Computed values

- HgO [F-43m]: DFT-LDA volume 17.2 Å³/atom; vs measured: HgO (Imm2): volume 16.13 Å³/atom (diffraction)
- Ca2Pd3AgGa4 [P-4m2, no. 115], +1% (001) biaxial strain: r2SCAN meta-GGA (remark: doubtful) energy relative to the unstrained cell 0.408 meV/atom
- Pb4H6Cl10Si4 [P-1, no. 2]: r²SCAN+D3(BJ) volume 25.6 Å³/atom
- Cs3SO4F [I4/mcm, no. 140]: HSE06 hybrid DFT theoretical smallest direct gap 6.835 eV
- Ga4Se3S [Cm, no. 8]: r²SCAN+D3(BJ) lattice constant a 16.05 Å, lattice constant b 3.712 Å, lattice constant c 6.422 Å, density 4.796 g/cm³, mean distance to the nearest neighbour 2.405 Å, β of the conventional cell 97.55 °
- Sc6TeSe [Amm2, no. 38]: AM05 density of states within about 0.2 eV of the Fermi level 1.167 states/eV per atom
- In2SiSTe2 [P3m1]: DFT (PBEsol) (remark: doubtful: it relaxed to a cell whose proportions differ from the given one's by over 8%) volume 24.8 Å³/atom
- Li2GeO3 [Cmc21]: DFT (PBEsol) volume 10.6 Å³/atom; vs measured: volume 10.66 Å³/atom (diffraction)
- MnIn2S2Se2 [C2, no. 5], 120° spin spiral: DFT-LDA largest spin moment on one atom 4.321 μB, energy relative to the parallel start -20.22 meV per Mn atom
- LaV2 [P6/mmm, no. 191]: DFT (PBEsol) (remark: not the ground state; doubtful) density of states within about 0.2 eV of the Fermi level 1.609 states/eV per atom, mean Fermi velocity 2.633 10⁵ m/s
- AgF3 [C2/m]: r²SCAN+D3(BJ) density 4.780 g/cm³, mean distance to the nearest neighbour 2.072 Å, lattice constant a 5.852 Å, lattice constant b 10.01 Å, lattice constant c 4.362 Å, β of the conventional cell 116.3 °
- IrIn2BiO8 [Cmmm, no. 65], -0.8% (001) biaxial strain: r2SCAN meta-GGA net moment 0.17 μB/atom
- Mg3Cd3Se4Te2 [P3m1]: AM05 energy of formation -0.75 eV/atom
- Be3HgZn3Se7 [R3m]: r2SCAN meta-GGA energy of formation -0.73 eV/atom
- W2V2STe7 [P3m1, no. 156], -2% (0001) biaxial strain: TM net moment 0.15 μB/atom
- PdNi3 [C2/m, no. 12], without spin polarization: HSE06 hybrid DFT density of states within about 0.2 eV of the Fermi level 0.979 states/eV per atom, mean Fermi velocity 3.144 10⁵ m/s
- CoPd5Si3 [I-4m2, no. 119]: rev-vdW-DF2 density of states within about 0.2 eV of the Fermi level 0.354 states/eV per atom
- tetragonal calcium titanium trioxide, uniaxial strain ε = -1.5% along [001]: PET-OMat-S (machine-learned potential) energy relative to the unstrained cell 2.492 meV/atom, uniaxial stress, positive in tension -4.635 GPa
- PtCo3Al4 [Im-3m, no. 229]: OFR2 net moment 0.20 μB/atom
- YPtPdIn [P63mc, no. 186]: r2SCAN meta-GGA volume 20.2 Å³/atom
- quartz (silicon(IV) oxide) [P3221, no. 154]: r2SCAN meta-GGA energy relative to the P41212 structure -6.21 meV/atom
- LiAuF2 [R-3m, no. 166]: GW (G0W0@r²SCAN) theoretical band gap 2.51 eV
- BaEr2CoO5 [Immm, no. 71]: rigid-ion Morse (force field) volume 13.8 Å³/atom; vs measured: volume 13.67 Å³/atom (diffraction)
- VPd7 [I4/mmm, no. 139]: MEAM (force field) volume 14.6 Å³/atom
- ScNi4Co [F-43m, no. 216]: OFR2 density of states within about 0.2 eV of the Fermi level 1.192 states/eV per atom, spin polarisation near the Fermi level -43.74 %, largest spin moment on one atom 1.745 μB
- ScZrSnN [P-6m2, no. 187]: TM (remark: doubtful: it includes the strain energy of another functional's geometry) energy of formation -1.37 eV/atom
- Hf4Zr2FeAs2 [Amm2], -3% uniaxial strain along [010]: HSE12 theoretical band gap 0.00 eV
- K3RbHgP2 [R3m, no. 160]: PET-MAD-S 1.6 (machine-learned potential) volume 36.7 Å³/atom
- Cd5SSeTe3 [R3m, no. 160], +1.5% (0001) biaxial strain: PET-OMat-S (machine-learned potential) energy relative to the unstrained cell 3.111 meV/atom, mean in-plane stress, positive in tension 1.003 GPa
- VW [Cmmm]: r2SCAN meta-GGA energy of formation -0.07 eV/atom
- VMo4S4Se6 [P3m1, no. 156], lattice parameters set to VSn4S4Se6 values: PBEsol+DMFT largest lasting moment of a d shell in the paramagnet 1.422 μB, largest instantaneous moment of a d shell 2.244 μB, mass enhancement of the quasiparticles 2.435
- Mn5In [Cmmm], +2% uniaxial strain along [010]: DFT (PBEsol) volume 12.4 Å³/atom